Computed values

Calculations on Mg<sub>3</sub>Zn<sub>2</sub>Sn(110) (P4/mmm, tetragonal) (d<sub>slab</sub> = 7.0 Å) with BEEF-vdW yield a DOS near E<sub>F</sub> (about ±0.2 eV) of 0.377 states/eV per atom. With PET-OMat-S (machine-learned potential), we obtain for Rh<sub>4</sub>Co(11-20) (R-3m, rhombohedral) (d<sub>slab</sub> = 6.6 Å) a surface formation energy of 2.28 J/m². With PET-OMAD-S (machine-learned potential), we obtain for Ca<sub>4</sub>Ag<sub>2</sub>BiSbS<sub>8</sub> (C2/m, monoclinic) (remark: doubtful: the cell and its end members may not have kept one structure) a ΔE<sub>mix</sub> vs. P2/m Ca<sub>2</sub>AgBiS<sub>4</sub> and P2/m Ca<sub>2</sub>AgSbS<sub>4</sub> of 0.555 meV/atom. Calculations on BaMnF<sub>4</sub>(010) (Cmc2<sub>1</sub>, orthorhombic) (d<sub>slab</sub> = 15.1 Å) with SevenNet-0 (machine-learned potential) (remark: not the ground state) yield a surface formation energy of 0.33 J/m². With PBEsol, we obtain for Hf<sub>4</sub>C<sub>2</sub>AsS(11-20) (P-6m2, hexagonal) (d<sub>slab</sub> = 6.7 Å) a DOS near E<sub>F</sub> (about ±0.2 eV) of 0.383 states/eV per atom. Calculations on a (11-20) film of MgHfAs2 (about 8 Å thick (on the ordered crystal's own axes)) with r2SCAN yield an E<sub>vac</sub> − E<sub>VBM</sub> of 4.41 eV. Calculations on a neutral S-on-Se antisite defect (S<sub>Se</sub>) (site 2 of 7) in ordered TiPtS<sub>0.5</sub>Se<sub>3.5</sub> (P3m1, trigonal) (vs. pure elements, 36 atoms/cell) with mBEEF (remark: doubtful: it includes the strain energy of another functional's geometry) yield a formation enthalpy of -0.32 eV. With PBEsol, we obtain for Hf5Zn (Cmmm) a minimum optical phonon frequency ω<sub>min</sub> at the Γ point (imaginary modes negative) of 88.27 1/cm. With PBEsol, we obtain for a neutral missing Pt atom (V<sub>Pt</sub>) (site 2 of 4) in Ca<sub>2</sub>MgPt<sub>7</sub>P<sub>3</sub> (I-4m2, tetragonal) (cell size N<sub>atoms</sub> = 26) a DOS near E<sub>F</sub> (about ±0.4 eV) of 0.347 states/eV per atom. With HISS, we obtain for the (110) surface of Tl2ReCl2Br4 (C2/m) (17.2 Å film) (remark: not the ground state) a net magnetic moment μ of 0.33 μB/atom. Calculations on ordered AlP<sub>0.4</sub>As<sub>0.2</sub>Sb<sub>0.4</sub> (Imm2, orthorhombic) with PBEsol yield a bulk modulus of 68 GPa. Calculations on Mg at the Ga position (Mg<sub>Ga</sub>) (next to 3 N) in Ga<sub>4</sub>N<sub>3</sub>As (Cm, monoclinic) (substitution level 1/16) with r2SCAN yield a DOS near E<sub>F</sub> (about ±0.4 eV) of 0.056 states/eV per atom. Calculations on PdPt4Ag3 (Amm2) with r2SCAN yield a DOS near E<sub>F</sub> (about ±0.4 eV) of 0.720 states/eV per atom and a ΔE<sub>mix</sub> vs. Amm2 Pt<sub>5</sub>Ag<sub>3</sub> and Amm2 Pd<sub>5</sub>Ag<sub>3</sub> of -5.582 meV/atom. With EAM (force field), we obtain for Zr<sub>3</sub>Ti<sub>2</sub>Ag (P4/mmm, tetragonal) a bulk modulus of 106 GPa. Calculations on ordered Sr<sub>0.5</sub>Ca<sub>0.5</sub>Si<sub>2</sub>(100) (I-4m2, tetragonal) (d<sub>slab</sub> = 10.8 Å) with HSE03+SOC yield a work function Φ of 3.30 eV. Calculations on GeSi<sub>2</sub> (P2<sub>1</sub>/m, monoclinic) with HSE06 yield a computed maximum gap around the Fermi energy of 1.012 eV and a computed HOMO-LUMO energy gap ΔE<sub>HL</sub> of 1.012 eV. With HSE06+D3(BJ), we obtain for a 2D slab of SnAu<sub>2</sub>F<sub>8</sub> (P-1, triclinic) (1 ML) an EA of 6.91 eV. With PBEsol, we obtain for Ta<sub>6</sub>Al<sub>7</sub> (R-3m, rhombohedral) an elastic stiffness coefficient c<sub>33</sub> of 316.4 GPa, an elastic stiffness coefficient c<sub>44</sub> of 85.32 GPa, a ν<sub>H</sub> of 0.254, a longitudinal wave speed c<sub>L</sub> in a polycrystal of 5.415 km/s, a shear sound speed (polycrystalline) of 3.111 km/s and a Debye temperature Θ<sub>D</sub> from the average sound velocity of 409.1 K. With r2SCAN, we obtain for a neutral Ti-on-Nb antisite (site 3 of 3) in Nb3TiC2Sn2 (P3m1) (32-atom cell, from the pure elements) a formation enthalpy of -0.59 eV. Calculations on Ba3CaMg (Cmcm) with HSEsol yield a DOS near E<sub>F</sub> (about ±0.2 eV) of 1.155 states/eV per atom. With LDA, we obtain for HgBr<sub>2</sub> (P-3m1, trigonal) a computed band-gap energy of 1.49 eV. Experimentally, HgBr2 (Cmc21) has a band gap of 3.3 eV. Calculations on Sr<sub>2</sub>CrN<sub>3</sub>(001) (P-1, triclinic) (d<sub>slab</sub> = 6.0 Å) with PBEsol yield an E<sub>vac</sub> − E<sub>VBM</sub> of 3.37 eV. Calculations on Y<sub>2</sub>InP (R-3m, rhombohedral) with OFR2 (remark: doubtful: it includes the strain energy of another functional's geometry) yield an E<sub>form</sub> of -1.11 eV per atom. With r2SCAN, we obtain for neutral He at an interstitial site (He<sub>i</sub>) in RbAgSiF<sub>6</sub> (P312, trigonal) (cell size N<sub>atoms</sub> = 27) a maximum host-atom displacement Δr<sub>max</sub> of 0.174 Å.